First-principles data

We ran SCAN on WTeO6 in P4/mmm (remark: doubtful: it includes the strain energy of another functional's geometry) and found that its formation energy is -1.54 eV atom⁻¹.

We ran rSCAN on LuAP in R3c and found that its calculated energy gap is 5.93 eV.

We ran DFT (LDA) on boron phosphate in I222 ([100] axis strained uniaxially by -1.5%) (remark: doubtful) and found that its mh* (harmonic average over directions) is 3.247 m_e.

When fcc iridium in Fm-3m is calculated with DFT (LDA), the cell volume per atom is 13.9 Å³/atom. Measurements on it find a volume of 14.15 Å³/atom (diffraction).